We ran r²SCAN on the Sc₂InN (001) surface (Cmcm) (6.7 Å thick film) and found that its near-Fermi-level density of states (DOS, window half-width ≈ 0.2 eV) is 0.550 states/eV per atom. We ran HSEsol on Hf₄VGa₃ (I4/mcm) and found that its calculated energy band gap is 0.00 eV. We ran SG4 on the (100) surface of Pd7In (I4/mmm) (7.8 Å film) and found that its near-Fermi-level density of states (DOS, window half-width ≈ 0.2 eV) is 1.346 states/eV per atom. When BaGa₂Si₂ (Cmcm) is calculated with rev-vdW-DF2, the calculated energy band gap is 0.00 eV. When a (110)-cut slab of AgIn₅ (≈9 Å thick, In → Zn substitution at the outermost In sites) is calculated with vdW-DF2, the E_vac − E_F is 3.78 eV. When Hf₃Ti₃GeSi₂ (P-62m) is calculated with PET-MAD-S 1.6 (machine-learned potential), the c44 is 96.64 GPa, the Poisson's ratio from the Hill-averaged bulk and shear moduli is 0.254, the longitudinal wave speed c_L in a polycrystal is 5.073 km/s, the aggregate shear-wave velocity V_S is 2.915 km/s and the θ_D from elastic constants is 372.2 K. When the Zr₂GaN (11-20) surface (R3m) (4.8 Å thick film) is calculated with HSE (remark: doubtful: it includes the strain energy of another functional's geometry), the E_surf is 1.86 J m⁻². We ran SOGGA on Ga substituting for Ge in La₂Co₂GeSi (P4mm) (1/4 substitution) and found that its total magnetic moment per cell is 1.905 μ_B and its largest local magnetic moment (spin contribution) is 0.301 μ_B. When the (100) surface of MgLaSn (I4/mmm) (9.1 Å film) is calculated with GGA-PBEsol, the calculated energy band gap is 0.00 eV. We ran r²SCAN+rVV10 on a sheet of SnBr2 (P-3m1) (2 layers) and found that its cleaving energy is 0.19 J m⁻². When Ti substituting for Sc in NiAs-type ScTe (1/18 substitution) is calculated with GGA-PBEsol, the energy of substitution is 1.25 eV. We ran HSE on the GdS₂ (001) surface (P2₁/c) (15.5 Å thick film) and found that its ionization potential is 5.38 eV. When a (100) film of Co2Pd2Ni5 (about 10 Å thick (on the ordered crystal's own axes)) is calculated with GGA-PBEsol, the E_vac − E_F is 4.56 eV. We ran r²SCAN on the SnSi₈C (010) surface (Cm) (5.6 Å thick film) and found that its E_vac − E_F is 4.80 eV. When Ta substituting for Nb (next to 13 Nb and 1 Pd) in Nb2Pd (P4/nmm) (1 in 16) is calculated with HSE, the near-Fermi-level density of states (DOS, window half-width ≈ 0.4 eV) is 0.634 states/eV per atom. When Ba₂PtCu (R3m) is calculated with GGA-PBEsol, the near-Fermi-level density of states (DOS, window half-width ≈ 0.2 eV) is 0.909 states/eV per atom, the arithmetic mean of the Voigt and Reuss shear moduli is 7.42 GPa, the Hill-averaged Young's modulus is 19.79 GPa, the c11 is 54.78 GPa, the c12 is 25.67 GPa and the c13 is 6.35 GPa. When a neutral Cr vacancy in TaWCr2 (Fm-3m) (32-atom cell) is calculated with BEEF-vdW, the near-Fermi-level density of states (DOS, window half-width ≈ 0.4 eV) is 0.764 states/eV per atom. When a neutral Cd interstitial in Cd2SeTe (Cm) (32-atom cell, from the pure elements) is calculated with r²SCAN, the E_form is 1.89 eV. When AgAlTe₂ (I-42d) is calculated with HSE, the calculated largest gap near E_F is 2.086 eV and the calculated energy gap between occupied and unoccupied states is 2.086 eV. When it is measured, the band gap is 2.27 eV (300 K, room-temperature measurement quoted from Tell et al.). We ran HSE on the (010) surface of InGa2BAs4 (Cm) (9.8 Å film) and found that its E_surf is 0.45 J m⁻². We ran MACE-MPA-0 (machine-learned potential) on Hf2O (Pnnm) and found that its volume per atom is 15.2 Å3/atom. When Y2CuGa (Fm-3m) is calculated with GGA-PBEsol, the near-Fermi-level density of states (DOS, window half-width ≈ 0.2 eV) is 0.814 states/eV per atom, the Fermi velocity averaged over the Fermi surface is 2.361 10⁵ m/s, the arithmetic mean of the Voigt and Reuss shear moduli is 36.42 GPa, the Hill-averaged Young's modulus is 94.07 GPa, the c11 is 112.8 GPa and the c12 is 56.35 GPa. When the Sr₂OTe (110) surface (Cmcm) (8.1 Å thick film) is calculated with r²SCAN+D3(BJ)-ATM, the ionization potential is 4.30 eV. When In substituting for Sn in CdSnPSb (I2₁2₁2₁) (1/8 substitution) is calculated with HSE, the energy of substitution is 0.16 eV. When P substituting for S (next to 2 Ag and 2 Ga) in AgGa₂S₃I (Cm) (1/15 substitution) is calculated with HISS, the calculated largest gap near E_F is 1.436 eV, the calculated energy gap between occupied and unoccupied states is 1.436 eV, the total magnetic moment per cell is 1 μ_B and the largest local magnetic moment (spin contribution) is 0.397 μ_B. When hexagonal-diamond Ge is calculated with GFN1-xTB (tight binding), the volume per atom is 24.3 Å3/atom. In experiments on Ge (Fd-3m), the volume is 22.63 Å³/atom (diffraction). When Sr₃Bi₂Se₆ (R-3m) is calculated with HISS, the calculated largest gap near E_F is 1.463 eV and the calculated energy gap between occupied and unoccupied states is 1.463 eV. When the MgCdSSe (110) surface (P4/mmm) (8.2 Å thick film) is calculated with r²SCAN, the E_surf is 0.34 J m⁻². When the SrAuP (11-20) surface (P-6m2) (6.4 Å thick film) is calculated with GGA-PBEsol, the E_surf is 0.94 J m⁻². When Sb substituting for Sn in ordered Sn₀.₁₂₅Ge₀.₂₅Si₀.₆₂₅ (P-42m) (1/4 substitution) is calculated with r²SCAN, the calculated largest gap near E_F is 0.269 eV and the calculated energy gap between occupied and unoccupied states is 0.000 eV. We ran r²SCAN on Zn substituting for Pt in RuPt (P4/nmm) (1/16 substitution) and found that its energy of substitution is -0.43 eV. We ran r²SCAN+SOC on a neutral Ti antisite on the Hf site in HfTiInAl (P4mm) (32-atom cell, chemical potentials of the pure elements) (remark: doubtful: it includes the strain energy of another functional's geometry) and found that its E_form is -0.08 eV.